DFT results

Calculations on a two-dimensional structure of Se2Zr with PBEsol yield a VBM depth below vacuum of 5.5 eV.

Calculations on L10 FeNi (P4/mmm, #123) with MEAM (force field) yield an elastic tensor component C44 of 81.33 GPa, a ν_VRH of 0.326, a longitudinal sound speed in the polycrystalline material of 5.761 km/s, a S-wave velocity of the polycrystalline material of 2.930 km/s and a θD from elastic constants of 432.9 K. In the lab, FeNi (alloy, Fm-3m) shows a Debye temperature of 419 K (from elastic constants, from low-temperature single-crystal elastic constants).

With r²SCAN, we obtain for Pt4Pd3NiSi8 (Pm) (+2% biaxial strain in the (001) plane) (remark: doubtful) an E_strain of 10.61 meV/atom.

With PBE, we obtain for orthorhombic CoFe2Rh (Cmmm, #65) (biaxially strained by +0.5% in the (100) plane) an average DOS within approximately ±0.2 eV of the Fermi level of 0.825 states/eV per atom, a DOS spin polarization near EF of -67.11 % and a maximum atom-resolved spin moment of 3.011 μB.

With MACE-MPA-0+D3(BJ) (machine-learned potential), we obtain for orthorhombic GeO6Pb2Zr (Pmm2, #25) a ΔHf of -2.1 eV/atom.

Calculations on hexagonal BePbS2 (P-6m2, #187) with PET-OMat-S (machine-learned potential) (remark: doubtful: it includes the strain energy of another functional's geometry) yield a ΔHf of -0.5 eV/atom.

Calculations on monoclinic Cu3Ni3Sn2 (Pm, #6) (+0.75% strain applied along the [001] axis) with RPBE yield an average DOS within approximately ±0.2 eV of the Fermi level of 0.514 states/eV per atom.

Calculations on tetragonal ordered Mg0.5Cd0.25Zn0.25O (P4mm, #99) (-0.8% strain applied along the [110] axis) with PBE0@PBE yield a calculated Eg of 2.7 eV.

With PBE, we obtain for orthorhombic SiV (Amm2, #38) a unit-cell parameter a of 3.884 angstrom, a lattice parameter b of 2.990 angstrom, a length of lattice vector c of 4.549 angstrom, a crystallographic density Dx of 4.967 g/cm^3, an average nearest-neighbor distance of 2.531 angstrom and a smallest first-neighbour distance of silicon of 2.531 angstrom.

With MACE-MPA-0 (machine-learned potential), we obtain for orthorhombic Fe3Ni8Pt (Pmmm, #47) (biaxially strained by +1.5% in the (001) plane) an E_strain of 4.443 meV/atom and a half-trace of the in-plane stress tensor (compression negative) of 3.920 GPa.

Calculations on tetragonal ordered CdSe0.2Te0.8 (I4/mmm, #139) (+2% strain applied along the [110] axis) with SevenNet-l3i5 (machine-learned potential) yield an atomic volume of 28 A^3/atom.

With Tersoff (force field), we obtain for open-framework Si (Si24) a θD from elastic constants of 491.8 K. As measured, Si (Fd-3m) has a Debye temperature of 625 K (approximate value).

Calculations on monoclinic ordered Cd0.25Mg0.75O (Pm, #6) with CHGNet 0.3.0 (machine-learned potential) yield an isotropic shear modulus μ (Hill approximation) of 26.86 GPa, a polycrystalline Young's modulus (Hill) of 73.98 GPa, a ν_VRH of 0.377, a longitudinal sound speed in the polycrystalline material of 5.948 km/s, a S-wave velocity of the polycrystalline material of 2.643 km/s and a θD from elastic constants of 373.3 K.

With MACE-MPA-0 (machine-learned potential), we obtain for rhombohedral Au3GaIn3Sb (R3m, #160) an atomic volume of 24 A^3/atom.

Calculations on B3N2P (Cm) (-2.4% uniaxial strain along [010]) with PBEsol (remark: doubtful) yield a direction-averaged hole mass mh (harmonic mean) of 0.355 m0.

Calculations on trigonal Mg2O3Zn (P-3m1, #164) ([0001] axis strained by -1.5%, remaining dimensions unchanged) with PBEsol+D3(BJ) yield a calculated Eg of 3.4 eV.

Calculations on trigonal ClCuPSb (P3m1, #156) (biaxially strained by -2.25% in the (0001) plane) with PBE+D3(BJ) yield an E_strain of 7.218 meV/atom.

Calculations on Pd4In5Ga3 (P-43m) with AM05 (remark: doubtful) yield an average DOS within approximately ±0.4 eV of the Fermi level of 0.346 states/eV per atom.

With PBEsol, we obtain for a two-dimensional structure of ClGe4H4N an out-of-plane distance between the outermost atoms of 4.121 angstrom, a unit-cell parameter a of 4.742 angstrom, a lattice parameter b of 6.797 angstrom and an avg. NN distance at the H site (2 neighbors) of 1.776 angstrom.

With r²SCAN, we obtain for D0a NbNi3 (biaxially strained by +2.4% in the (010) plane) a unit-cell parameter a of 4.318 angstrom, a lattice parameter b of 4.980 angstrom, a length of lattice vector c of 4.619 angstrom, a crystallographic density Dx of 8.995 g/cm^3, an average nearest-neighbor distance of 2.492 angstrom and a smallest first-neighbour distance of nickel of 2.488 angstrom. Experiment gives NbNi3 (Pmmn) a = 4.26, b = 5.116, c = 4.565 Å (diffraction, on the paper's own axes).

With PBE+D3(BJ), we obtain for rhombohedral Bi2SeTe2 (R-3m, #166) a unit-cell parameter a of 4.298 angstrom, a length of lattice vector c of 29.74 angstrom, a crystallographic density Dx of 7.874 g/cm^3, an average nearest-neighbor distance of 3.058 angstrom, a smallest first-neighbour distance of tellurium of 3.051 angstrom and a longest Te bond length in the first coordination shell of 3.051 angstrom. As measured, it has a = 4.281, c = 29.922 Å (powder X-ray diffraction) and a density of 8.08 g/cm³ (kawazulite, calculated from X-ray cell).

With PET-MAD-S 1.6 (machine-learned potential), we obtain for MgSnN2 (R3m) (+3% biaxial strain in the (11-20) plane, other dimensions held) an E_strain of 22.04 meV/atom and a half-trace of the in-plane stress tensor (compression negative) of 7.875 GPa.

With PBEsol, we obtain for orthorhombic AgCl3Li2 (Immm, #71) a S-wave velocity of the polycrystalline material of 2.103 km/s and a θD from elastic constants of 268.2 K.

With GFN1-xTB (tight binding), we obtain for hexagonal ordered Si0.5Sn0.5 (P6_3mc, #186) an elastic tensor component C44 of 18.78 GPa, a ν_VRH of 0.342, a Vickers hardness HV from an empirical formula of 3.394 GPa, a longitudinal sound speed in the polycrystalline material of 4.592 km/s, a S-wave velocity of the polycrystalline material of 2.252 km/s and a θD from elastic constants of 249.4 K.

Calculations on tetragonal Ag2AlCo (P4/mmm, #123) (pressurized to 6 GPa) with rev-vdW-DF2 (remark: without LO-TO splitting) yield a highest Γ-point phonon frequency of 284 cm⁻¹.

Calculations on hexagonal Cu2Si (P6_3/mmc, #194) (pressurized to 6 GPa) with PBE yield an average DOS within approximately ±0.2 eV of the Fermi level of 0.272 states/eV per atom.

With PET-OMat-S+D3(BJ) (machine-learned potential), we obtain for monoclinic ordered Ta0.5Nb0.5Sb (Pc, #7) an atomic volume of 21 A^3/atom.

Calculations on HfTiSe4 (Cmmm) with PET-OMat-S (machine-learned potential) yield a ΔHf of -1.1 eV/atom.

Calculations on monoclinic Cl2CuFV (C2/m, #12) (pressurized to 6 GPa) with BLYP yield an atomic volume of 17 A^3/atom.

Calculations on cubic AsRu2Si (Fm-3m, #225) with PBE yield a directionally averaged resistivity–mean free path product of 9.038 10⁻¹⁶ Ω m², a ν_VRH of 0.314, a longitudinal sound speed in the polycrystalline material of 6.141 km/s, a S-wave velocity of the polycrystalline material of 3.195 km/s and a θD from elastic constants of 445.2 K.

Calculations on monoclinic Al2Mg3N4 (C2/c, #15) with LDA yield an effective mass of electrons of 0.27 m0.

With MACE-MPA-0 (machine-learned potential), we obtain for trigonal CaO2Zn (P3m1, #156) an atomic volume of 15 A^3/atom.